| crystal | space group | system | method | calculated band gap [eV] | expt. |
|---|---|---|---|---|---|
| trigonal NaIrS2 | P-3m1 | (11-20) face, 9.1 Å slab | SCAN+rVV10 | 0.5 | - |
| tetragonal Ti3Ge2 | P4/mbm | - | optB86b-vdW | 0.0 | - |
| trigonal PdPtSb2 | P-3m1 | (10-10) face, 14.3 Å slab | r2SCAN+SOC | 0.0 | - |
| Au5CuBi4 | - | (110) thin film, ≈12-Å-thick layer | HSE | 0.0 | - |
| RuIr2Co2 | - | (0001) thin film, film thickness ~10 Å, plane indexed on the ordered lattice, Rh replacing the outermost Ir atoms | HSE | 0.0 | - |
| orthorhombic AuCu2Zn | Pmm2 | - | r2SCAN+SOC | 0.0 | - |
| orthorhombic Ta4N3 | Fmmm | - | HSE | 0.0 | - |
| monoclinic Zr5TiC6 | C2/m | (100) face, 20.8 Å slab | r2SCAN+SOC | 0.0 | - |
| tetragonal BeZn3Se4 | I-42m | (100) face, 11.0 Å slab | HSE | 1.9 | - |
| rhombohedral La3Ga6SiGe5 | R3 | - | HSE | 0.0 | - |
| IrCo | P-6m2 | (11-20) surface, 4.0 Å film | PBEsol+DMFT | 0.0 | - |
| monoclinic SrCa2Mg3O6 | C2/m | - | HSE | 5.5 | - |
| hexagonal Hf4InC2Sb | P-6m2 | (11-20) face, 8.3 Å slab | HSE | 0.0 | - |
| tetragonal CoPtPdNi | I-4m2 | - | GGA-PBEsol | 0.0 | - |
| tetragonal Cs2MgI4 | I4/mmm | (100) face, 14.5 Å slab | PBEsol+D3 | 2.2 | - |
| perovskite YRuO3 | - | (100) face, 5.8 Å slab | HSE | 1.6 | bulk YRuO3 (Pnma): band gap = 0.07 eV (temperature dependence of resistivity) |
| tetragonal Nb2VMoCr8 | P-4m2 | - | TPSS | 0.0 | - |
| Ba4PbAt4 | - | (001) thin film, film thickness ~11 Å, plane indexed on the ordered lattice, I replacing the outermost At atoms | r²SCAN | 0.6 | - |
| cubic TiWMoAl | F-43m | (110) face, 4.4 Å slab | HSE | 0.0 | - |
| tetragonal FeCo2Ni | P4mm | (110) face, 3.5 Å slab | HSE | 0.0 | - |
| cubic TaSn | P2_13 | - | HSE | 0.0 | - |
| monoclinic Co2Pt4CuAl | Cm | (010) face, 4.1 Å slab | HSE | 0.0 | - |
| trigonal In3AlAs4 | P3m1 | (11-20) face, 4.2 Å slab | optPBE-vdW | 1.9 | - |
| orthorhombic LaIrAl2 | Cmcm | (110) face, 7.8 Å slab | GGA-PBEsol | 0.0 | - |
| Tl3CdBi | P21/m | - | HISS | 0.0 | - |
| orthorhombic RuNi5Cu2 | Immm | - | vdW-DF2 | 0.0 | - |
| trigonal GaAlNP | P3m1 | (11-20) face, 5.2 Å slab | HSE06+D3(BJ) | 2.0 | - |
| hexagonal MgV4GaC2 | P-6m2 | - | HSE | 0.0 | - |
| SnGe5S6 | - | atomically thin sheet | WC | 1.3 | - |
| cobalt distannide (CoSn2) | - | (100) thin film, thickness ≈ 13 Å, Sc substituted for the outermost Sn | HSE12s | 0.0 | - |
| hexagonal SnAt2 | P6_3mc | - | rVV10 | 0.9 | - |
| orthorhombic MgCdSSe | Pmn2_1 | (100) face, 6.2 Å slab | MGGAC | 3.4 | - |